Calculated properties

We ran DFT-PBEsol on VW [Cmmm] and found that its lattice parameter a is 3.069 angstrom, its lattice constant b is 4.398 angstrom, its lattice constant c is 4.264 angstrom, its theoretical density is 13.55 g/cm^3, its mean nearest-neighbour distance is 2.627 angstrom and its closest atom–atom distance is 2.627 angstrom. When Ni-site Co (Co_Ni) (next to 3 In, 2 Ni and 3 Sb) in Ni3In2Sb2 [Cm, no. 8] (dopant: Co, 16.7%) is calculated with DFT-PBE, the lattice parameter a is 12.42 angstrom, the lattice constant b is 4.036 angstrom, the lattice constant c is 5.309 angstrom, the mean distance between the dopant and its 8 nearest neighbours is 2.645 angstrom and the atomic volume change ΔΩ/Ω0 is -0.246 %. We ran DFT-PBE on 3R-AgNiO2 and found that its lattice parameter a is 2.961 angstrom and its lattice constant c is 18.49 angstrom. Experiment gives AgNiO2 (R-3m) a = 2.939, c = 18.37 Å (diffraction). We ran DFT-PBE on a slab cut parallel to the (100) plane of NaZnSb (≈9-Å-thick layer) and found that its lattice parameter a is 4.463 angstrom, its lattice constant b is 7.488 angstrom, its mean nearest-neighbour distance is 2.852 angstrom and its thickness d from the bottommost to the topmost atom is 6.905 angstrom. We ran DFT-PBEsol on P-site Ge (Ge_P) in FePI [Pmn2_1, no. 31] (1-in-8 replacement) and found that its lattice parameter a is 3.521 angstrom, its lattice constant b is 5.121 angstrom, its lattice constant c is 5.861 angstrom, its mean distance between the dopant and its 3 nearest neighbours is 2.412 angstrom and its atomic volume change ΔΩ/Ω0 is 1.390 %. When N-site C (C_N) (site 2 of 3) in ordered Ta0.8Nb0.2N [P-6m2, no. 187] (dopant: C, 20%) is calculated with DFT (r2SCAN), the lattice parameter a is 2.960 angstrom, the lattice constant c is 14.39 angstrom, the mean distance between the dopant and its 6 nearest neighbours is 2.222 angstrom and the atomic volume change ΔΩ/Ω0 is 1.174 %. When RhCo3 [P-6m2, no. 187] is calculated with DFT-PBEsol, the lattice parameter a is 2.553 angstrom and the lattice constant c is 8.072 angstrom. We ran DFT-PBE on substitutional Fe (Fe_Ni) in fcc Ni (1-in-27 replacement) and found that its lattice parameter a is 3.520 angstrom, its mean distance between the dopant and its 12 nearest neighbours is 2.483 angstrom and its atomic volume change ΔΩ/Ω0 is 0.257 %. When Al-site Sc (Sc_Al) (site 4 of 4) in GaAl2N3 [P3m1, no. 156] (dopant: Sc, 25%) is calculated with DFT (LDA), the lattice parameter a is 3.165 angstrom, the lattice constant c is 15.37 angstrom, the mean distance between the dopant and its 4 nearest neighbours is 2.018 angstrom and the atomic volume change ΔΩ/Ω0 is 5.421 %. We ran rev-vdW-DF2 on GeSb2SeTe3 [R3m, no. 160] and found that its lattice parameter a is 4.219 angstrom, its lattice constant c is 40.61 angstrom, its theoretical density is 6.190 g/cm^3, its mean nearest-neighbour distance is 2.936 angstrom and its average interlayer distance d is 13.54 angstrom. When In2Si2O7 [C2/m] is calculated with DFT (LDA), the lattice parameter a is 6.560 angstrom, the lattice constant b is 8.541 angstrom, the lattice constant c is 4.684 angstrom, the theoretical density is 5.157 g/cm^3, the mean nearest-neighbour distance is 1.708 angstrom and the ∠(a, c) of the conventional cell is 102.5 deg. When it is measured, a = 6.626, b = 8.604, c = 4.707 Å (single crystal, 300 K, single-crystal X-ray diffraction, on the paper's own axes) and the density is 5112 kg/m³, or 5.112 g/cm³. We ran DFT (r2SCAN) on Ge-site Sb (Sb_Ge) in ordered Sn0.5Ge0.25Si0.25 [R3m, no. 160] (dopant: Sb, 25%) and found that its lattice parameter a is 4.373 angstrom, its lattice constant c is 21.18 angstrom, its mean distance between the dopant and its 4 nearest neighbours is 2.777 angstrom and its atomic volume change ΔΩ/Ω0 is 4.002 %. When Mg2GeSiN4 [P21] is calculated with DFT-PBEsol, the lattice parameter a is 5.390 angstrom, the lattice constant b is 5.073 angstrom and the lattice constant c is 6.550 angstrom. We ran DFT (r2SCAN) on ZrTa2C3 [P-3m1, no. 164] and found that its lattice parameter a is 3.212 angstrom and its lattice constant c is 15.75 angstrom. When Na-site Ca (Ca_Na) (site 4 of 6) in Na3WN3 [Cc, no. 9] (1-in-12 replacement) is calculated with DFT-PBE, the lattice parameter a is 14.30 angstrom, the lattice constant b is 10.90 angstrom, the lattice constant c is 6.460 angstrom, the mean distance between the dopant and its 4 nearest neighbours is 2.419 angstrom and the atomic volume change ΔΩ/Ω0 is 2.059 %. When ordered SnS1.5Se0.5 [Ima2, no. 46] is calculated with DFT-PBE, the lattice parameter a is 7.618 angstrom, the lattice constant b is 10.66 angstrom, the lattice constant c is 7.488 angstrom, the theoretical density is 4.509 g/cm^3, the mean nearest-neighbour distance is 2.624 angstrom and the average nearest-neighbor distance around Se (CN = 3) is 2.722 angstrom. We ran DFT-PBEsol on N-site C (C_N) in δ′-NbN [P6_3/mmc, no. 194] (1-in-18 replacement) and found that its lattice parameter a is 2.964 angstrom, its lattice constant c is 5.494 angstrom, its mean distance between the dopant and its 6 nearest neighbours is 2.186 angstrom and its atomic volume change ΔΩ/Ω0 is 0.216 %. When B4P2AsSb [Pmm2, no. 25] is calculated with DFT (r2SCAN), the lattice parameter a is 3.368 angstrom, the lattice constant b is 6.745 angstrom, the lattice constant c is 4.794 angstrom, the theoretical density is 4.603 g/cm^3, the mean nearest-neighbour distance is 2.031 angstrom and the average nearest-neighbor distance around Sb (CN = 4) is 2.210 angstrom. When TiW4Ru5 [P4/mmm, no. 123] is calculated with DFT (r2SCAN), the lattice parameter a is 2.869 angstrom and the lattice constant c is 17.89 angstrom. We ran DFT-PBE on a sheet of GaS and found that its lattice parameter a is 3.642 angstrom, its mean nearest-neighbour distance is 2.371 angstrom, its thickness d from the bottommost to the topmost atom is 4.671 angstrom and its average nearest-neighbor distance around S (CN = 3) is 2.371 angstrom. We ran PBE+D3(BJ) on Bi-site Cd (Cd_Bi) in BiSbSe3 [R3m, no. 160] (7.69% Cd doping, -0.5% biaxial strain in the (0001) plane) and found that its lattice parameter a is 4.065 angstrom, its lattice constant c is 28.43 angstrom, its mean distance between the dopant and its 6 nearest neighbours is 2.879 angstrom and its atomic volume change ΔΩ/Ω0 is 0.133 %. We ran DFT-PBE on Co substituting for Ga in InGaNSb [R3m] (1 in 7) and found that its lattice parameter a is 3.879 angstrom, its lattice constant c is 20.07 angstrom, its ⟨dNN⟩ at the dopant site is 1.790 angstrom and its atomic volume change ΔΩ/Ω0 is -3.020 %. When Al substituting for Mg in Cs2Mg2Br3I3 [P-6m2] (1 in 6) is calculated with DFT-PBEsol, the lattice parameter a is 7.945 angstrom, the lattice constant c is 6.729 angstrom, the mean distance between the dopant and its 6 nearest neighbours is 2.795 angstrom and the atomic volume change ΔΩ/Ω0 is 0.213 %. When TiNbO4 [I-4m2] is calculated with DFT-PBEsol, the lattice parameter a is 3.898 angstrom, the lattice constant c is 9.557 angstrom, the theoretical density is 4.683 g/cm^3, the mean nearest-neighbour distance is 1.986 angstrom and the closest atom–atom distance is 1.985 angstrom. When Si-site P (P_Si) in 3C-SiC [F-43m, no. 216] (1-in-16 replacement) is calculated with DFT-PBE, the lattice parameter a is 4.367 angstrom, the mean distance between the dopant and its 4 nearest neighbours is 1.829 angstrom and the atomic volume change ΔΩ/Ω0 is -0.830 %. We ran DFT-PBE on YScInN3 [P3m1, no. 156] and found that its lattice parameter a is 3.355 angstrom, its lattice constant c is 8.042 angstrom, its theoretical density is 6.156 g/cm^3, its mean nearest-neighbour distance is 2.330 angstrom and its closest atom–atom distance is 2.273 angstrom. When CrTaO4 [Cmmm] is calculated with DFT-PBE, the lattice parameter a is 6.514 angstrom, the lattice constant b is 6.637 angstrom, the lattice constant c is 3.072 angstrom, the theoretical density is 7.425 g/cm^3, the mean nearest-neighbour distance is 1.995 angstrom and the closest atom–atom distance is 1.984 angstrom. We ran DFT-PBEsol on Ge-site P (P_Ge) (site 4 of 4) in SnSi5Ge6 [Pmm2, no. 25] (1-in-12 replacement) and found that its lattice parameter a is 3.952 angstrom, its lattice constant b is 12.09 angstrom, its lattice constant c is 5.539 angstrom, its mean distance between the dopant and its 4 nearest neighbours is 2.448 angstrom and its atomic volume change ΔΩ/Ω0 is -0.909 %. We ran DFT-PBE on ScHf3Al12 [P4mm, no. 99] and found that its lattice parameter a is 4.010 angstrom and its lattice constant c is 17.18 angstrom. We ran DFT-PBE on W substituting for Ta in TaNb2N3 [Amm2] (11.1% W) and found that its lattice parameter a is 2.885 angstrom, its lattice constant b is 2.955 angstrom, its lattice constant c is 15.36 angstrom, its mean distance between the dopant and its 6 nearest neighbours is 2.204 angstrom and its atomic volume change ΔΩ/Ω0 is -0.278 %. When cubic perovskite LiBaF3 is calculated with DFT (r2SCAN), the lattice parameter a is 3.975 angstrom. In the lab, it shows a = 3.996 Å (inverse cubic perovskite, X-ray powder diffraction). When N-site C (C_N) (site 3 of 8) in ordered GeSn1.5Si0.5N4 [Pm, no. 6] (dopant: C, 6.25%) is calculated with DFT (r2SCAN), the lattice parameter a is 8.428 angstrom, the lattice constant b is 3.232 angstrom, the lattice constant c is 8.453 angstrom, the mean distance between the dopant and its 3 nearest neighbours is 1.937 angstrom and the atomic volume change ΔΩ/Ω0 is 0.949 %.